DFT results

| compound | symmetry | functional | energy of formation [eV/atom] | experimental value |
|---|---|---|---|---|
| Ag8PbMg16CdGa6S32 | P222 | r2SCANh | -1.13 | - |
| Th₃TeO₈ | Cm, monoclinic | r2SCAN+rVV10 | -3.39 | - |
| TcAgO₃ | F4̄3m, cubic | r²SCAN | -1.10 | - |
| LiNbO3-type magnesium metatitanate | - | PBEsol | -3.01 | MgTiO3 (R-3): formation enthalpy = -1570 kJ/mol (298 K, Kubaschewski's thermochemical tables) |
| Pb₃Zr₄C₂ | P3m1, trigonal | r²SCAN | -0.60 | - |
| SnClF₃ | I4₁/a, tetragonal | r²SCAN | -2.23 | - |
| SrRb₂O₂ | Pbcn, orthorhombic | HSE06 | -1.57 | - |
| CuAu-ordered Ga₀.₅Al₀.₅As | - | r2SCAN+rVV10 | -0.52 | - |
| AlGa₂N₃ | Imm2, orthorhombic | r²SCAN | -0.97 | - |
| Sn₂Hf₄N₃ | C2/m, monoclinic | r²SCAN | -1.28 | - |
| gold monoiodide (AuI) | P3₂21, trigonal | r²SCAN | -0.04 | AuI (P42/ncm): formation enthalpy = 0.8 kJ/mol (298 K) |
| Ti₇LaBa₃₁BN₃₂ | P1, triclinic | r2SCANh | -0.98 | - |